tetragonal Ba$_6$ScPbO$_2$ in P4/mmm, #123, P4/mmm ordering, 33% unlike pairs by DFT-PBEsol -> volume 32.2 Å³ per atom
cubic Cd$_7$Al in Fm-3m, #225 by PET-OMat-S (machine-learned potential) -> volume 22.2 Å³ per atom
TlVN2 in Fd-3m by DFT-PBEsol -> volume 17.2 Å³ per atom
tetragonal Ir$_5$GaAl$_4$ in P4/mmm, #123 by DFT-HSE06 -> volume 13.4 Å³ per atom
Hf2TiSe6 in C2/m by rev-vdW-DF2 -> volume 23.8 Å³ per atom
rhombohedral PbIn$_2$O$_4$ in R-3m, #166 by rev-vdW-DF2 -> volume 16.3 Å³ per atom
C20H24N4O10 in P-1 by HSE06+D3 -> volume 9.3 Å³ per atom [experiment: volume = 9.40 Å³/atom (90 K, diffraction)]
hexagonal Co$_4$NiCu in P-6, #174 by DFT (LDA) -> volume 10.2 Å³ per atom
MgCoIrSn in F-43m by optB88-vdW -> volume 15.6 Å³ per atom
Pt3AuZn4 in P4/mmm, +0.5% uniaxial strain along [100] by DFT-r2SCAN -> volume 14.6 Å³ per atom
orthorhombic NbW in Cmmm, #65 by MACE-MPA-0 (machine-learned potential) -> volume 17.0 Å³ per atom
monoclinic NiTlSe in C2/m, #12 by DFT-PBEsol -> volume 21.1 Å³ per atom
rhombohedral Mg$_2$Zn$_5$S$_7$ in R3m, #160 by r2SCAN+rVV10 -> volume 20.2 Å³ per atom
hexagonal CoNi$_2$InSb in P-6m2, #187, uniaxial strain ε = -0.75% along [1-100] by MACE-MPA-0 (machine-learned potential) -> volume 15.6 Å³ per atom
tetragonal Ti$_3$Ru$_2$Cu in I4/mmm, #139, I4/mmm ordering, 67% unlike pairs by PET-OMAD-S (machine-learned potential) -> volume 14.1 Å³ per atom
orthorhombic NiPt$_2$Cu$_3$ in Pmmm, #47 by DFT (LDA) -> volume 12.2 Å³ per atom